Simulation summary

| Compound | Space group | experiment | Method | Result |
|---|---|---|---|---|
| Fe5SnN6 | C2/m | - | PET-OMat-S (machine-learned potential) | Voigt–Reuss–Hill shear modulus 68.14 GPa; Young's modulus E in the Hill approximation 185.5 GPa; Poisson's ratio (Voigt–Reuss–Hill average) 0.361; aggregate compressional wave velocity VP 6.575 km/s; transverse sound velocity vt of the polycrystalline aggregate 3.064 km/s; θD from elastic constants 490.4 K |
| Ca2In2O5 | Pmm2 | - | r2SCAN | Voigt–Reuss–Hill shear modulus 33.91 GPa; Young's modulus E in the Hill approximation 91.04 GPa; relative energy E_rel (reference: Ima2 structure) 72.81 meV atom⁻¹; Poisson's ratio (Voigt–Reuss–Hill average) 0.342; aggregate compressional wave velocity VP 5.527 km/s |
| rhombohedral zinc silicon nitride (ZnSiN2) | No. 160 | - | PET-OMAD-S+D3(BJ) (machine-learned potential) | Voigt–Reuss–Hill shear modulus 96.17 GPa; Young's modulus E in the Hill approximation 247.1 GPa; stiffness matrix element C11 346.4 GPa; stiffness matrix element C12 116.6 GPa; stiffness matrix element C13 102.2 GPa; stiffness matrix element C33 387.6 GPa |
| rhombohedral ordered Hg0.5Zn0.5Se0.25Te0.75 | No. 160 | - | Stillinger-Weber (force field) | Voigt–Reuss–Hill shear modulus 17.88 GPa; Young's modulus E in the Hill approximation 47.83 GPa; stiffness matrix element C11 76.46 GPa; stiffness matrix element C12 37.70 GPa; stiffness matrix element C13 34.39 GPa; stiffness matrix element C33 75.29 GPa |
| gamma-nickel | - | shear modulus 80 GPa, Young's modulus 205 GPa (fcc, polycrystal), C11 250 GPa (298 K), C12 147.3 GPa (cubic, single crystal, 298 K), C44 130.9 GPa (single crystal, 4 K, 10 MHz pulse-echo) | SevenNet-0 (machine-learned potential) | Voigt–Reuss–Hill shear modulus 83.35 GPa; Young's modulus E in the Hill approximation 222.6 GPa; stiffness matrix element C11 292.3 GPa; stiffness matrix element C12 191.7 GPa; stiffness matrix element C44 116.9 GPa |
| rhombohedral Pt4Pd intermetallic | No. 166 | - | PET-MAD-S 1.6 (machine-learned potential) | Voigt–Reuss–Hill shear modulus 32.01 GPa; Young's modulus E in the Hill approximation 91.27 GPa; stiffness matrix element C11 265.2 GPa; stiffness matrix element C12 183.8 GPa; stiffness matrix element C13 171.7 GPa; stiffness matrix element C33 261.1 GPa |
| rhombohedral cadmium iodide (CdI2) | No. 166 | CdI2 (CdI2 type, P-3m1): shear modulus 8.51 GPa (298 K, Hill average from single-crystal constants, Brillouin scattering) | PBE+D3(BJ) | Voigt–Reuss–Hill shear modulus 9.23 GPa; Young's modulus E in the Hill approximation 23.61 GPa; stiffness matrix element C11 42.76 GPa; stiffness matrix element C12 15.23 GPa; stiffness matrix element C13 8.41 GPa |
| monoclinic lutetium scandium tantalum oxide (LuScTa2O8) | No. 3 | - | MACE-MPA-0 (machine-learned potential) | Voigt–Reuss–Hill shear modulus 64.02 GPa; Young's modulus E in the Hill approximation 169.3 GPa |
| hexagonal Ag2CuSn intermetallic | No. 187 | - | PET-MAD-S 1.6 (machine-learned potential) | Voigt–Reuss–Hill shear modulus 15.70 GPa; Young's modulus E in the Hill approximation 44.33 GPa; stiffness matrix element C11 108.0 GPa; stiffness matrix element C12 79.25 GPa; stiffness matrix element C13 63.51 GPa; stiffness matrix element C33 124.4 GPa |
| tetragonal rubidium nickel iron arsenide (RbNiFeAs2) | No. 119 | - | PET-OMat-S (machine-learned potential) | Voigt–Reuss–Hill shear modulus 23.61 GPa; Young's modulus E in the Hill approximation 58.93 GPa; stiffness matrix element C11 83.93 GPa; stiffness matrix element C12 25.00 GPa; stiffness matrix element C13 26.57 GPa; stiffness matrix element C33 43.54 GPa |
| B2 TiPt | Pm-3m | - | EAM (force field) | Voigt–Reuss–Hill shear modulus 27.62 GPa; Young's modulus E in the Hill approximation 78.60 GPa; stiffness matrix element C11 173.5 GPa; stiffness matrix element C12 167.7 GPa; stiffness matrix element C44 78.65 GPa; Poisson's ratio (Voigt–Reuss–Hill average) 0.423 |
| HfZrTiN3 | P3m1 | - | SevenNet-l3i5 (machine-learned potential) | Voigt–Reuss–Hill shear modulus 123.8 GPa; Young's modulus E in the Hill approximation 319.8 GPa; stiffness matrix element C11 399.3 GPa; stiffness matrix element C12 167.4 GPa; stiffness matrix element C13 189.8 GPa; stiffness matrix element C33 407.1 GPa |